Calculated properties

DFT (r2SCAN) run on spinel LiTi₂O₄ finished: atomic volume = 10.5 A^3/atom [observed: volume 10.55 Å³/atom (diffraction)]
r2SCAN+rVV10 run on triclinic Ag₃CdIn₄ (#1) finished: transport spin polarisation Pt (negative for minority spin) = 0.00 %, rms electron velocity at the Fermi level = 9.61 10⁵ m/s, minimum plasma frequency over all directions = 5.08 eV, ρ0λ = 15.4 10⁻¹⁶ Ω m², ρλ along the best axis = 13.1 10⁻¹⁶ Ω m², resistivity × electron MFP, worst axis = 19.4 10⁻¹⁶ Ω m²
r2SCANh run on tetragonal La₂MoO₆ (#121) finished: calculated minimum direct band gap = 4.98 eV, calculated E_gap with SO coupling = 4.85 eV, density = 5.26 g/cm^3, decomposition energy (negative if stable) = 84 meV atom⁻¹ [observed: band gap 3.65 eV (powder, absorption edge from reflection spectrum)]
Boltzmann equation in PET-MAD, on a structure that the potential relaxed and DFT didn't run on trigonal AlIrWO₆ (#149), temperature: 300 finished: directionally averaged lattice contribution to the thermal conductivity at room temperature (MLFF + BTE) = 21.61 W/mK, lattice thermal conductivity along the most conductive direction at room temperature from the Boltzmann transport equation with a machine-learned potential = 21.67 W/mK, lowest directional lattice thermal conductivity at room temperature from the Boltzmann transport equation with a machine-learning interatomic potential = 21.58 W/mK, κL,max/κL,min at room temperature (MLIP, BTE) = 1.00, isotopically pure mean κL at room temperature (MLIP, BTE) = 21.73 W/mK, avg. phonon linewidth/frequency (300 K, BTE, ML potential) = 1.00 %
DFT (r2SCAN) run on orthorhombic Zr₂O (#58) finished: atomic volume = 15.9 A^3/atom
r2SCAN+rVV10 run on NaPbAt3 (Imm2) finished: shear modulus = 8 GPa, Young's modulus = 21 GPa
r2SCAN+rVV10 run on tetragonal La₅GaSe₄ (#87) finished: density = 6.21 g/cm^3, decomposition energy (negative if stable) = 6 meV atom⁻¹, cohesive energy = 5.46 eV atom⁻¹, N(EF) = 0.40 per eV per atom
DFT (r2SCAN) run on Mg2Ni4Cr3Mo3O24 (Amm2) finished: bulk modulus B0 = 77 GPa
DFT (r2SCAN) run on monoclinic Be₂B₂O₅ (#8), temperature: 300 finished: κL along c at room temperature (r2SCAN-BTE) = 75.74 W/mK
DFT (r2SCAN) run on Ir2Si3Te3 (R-3) finished: shear modulus = 77 GPa, Young's modulus = 189 GPa
DFT (r2SCAN) run on hexagonal CrB₂ (#194), (10-10) surface plane finished: electron work function = 5.07 eV [observed: CrB2 (P6/mmm): work function 3.2 eV (298 K)]
Boltzmann equation in r2SCAN, with Po's mass set to 127.6 run on hexagonal BePo (#186), temperature: 300, mass of: Po, mass: 127.6 finished: share of κ_lat due to interband phonon tunnelling at room temperature (r2SCAN, Boltzmann equation, mass substitution on one element) = 0.03 %, r2SCAN BTE 4ph share of heat-carrying phonon scattering at room temperature with mass substitution on one element = 28.4 %, phonon MFP at 50% κL accumulation at room temperature from the r2SCAN BTE with the atomic mass of one element modified = 233.6 nm, BTE-calculated LTC along the a axis at room temperature using r2SCAN with one element assigned a different mass = 72.32 W/mK, κL along b at room temperature (r2SCAN, phonon BTE, modified mass for one element) = 72.32 W/mK, κph ∥ c (300 K, phonon BTE, DFT-r2SCAN, modified mass for one element) = 71.65 W/mK